With PBEsol, we obtain for Y2AlBN4 [Pm] a volume of 11.1 Å³/atom.
With SevenNet-l3i5 (machine-learned potential), we obtain for orthorhombic PtSi [Pnma] a volume of 15.4 Å³/atom. Experimentally, it has a volume of 14.95 Å³/atom (diffraction).
With PBE, we obtain for Ag$_{2}$PdO$_{2}$ [Immm] (2 GPa) a volume of 13.9 Å³/atom. As measured, Ag2PdO2 (Immm) at ambient pressure has a volume of 13.56 Å³/atom (diffraction).
With MACE-MPA-0 (machine-learned potential), we obtain for Hf$_{2}$V$_{2}$CN$_{3}$ [C2/m] ((100)-plane biaxial strain: +2%) a volume of 10.9 Å³/atom.
With r²SCAN, we obtain for IrPtAu$_{2}$ [P$\bar{6}$m2] a volume of 16.1 Å³/atom.
Calculations on ZnSnO3 [R32] (+1% biaxial strain in the (0001) plane) with PBEsol+D3 yield a volume of 11.5 Å³/atom.
With PBE, we obtain for FeIrNi$_{2}$ [Pmm2] (ε_[010] = +0.5%, uniaxial) a volume of 12.1 Å³/atom.
Calculations on KRbSn2O3 [R-3m] with r²SCAN yield a volume of 22.4 Å³/atom.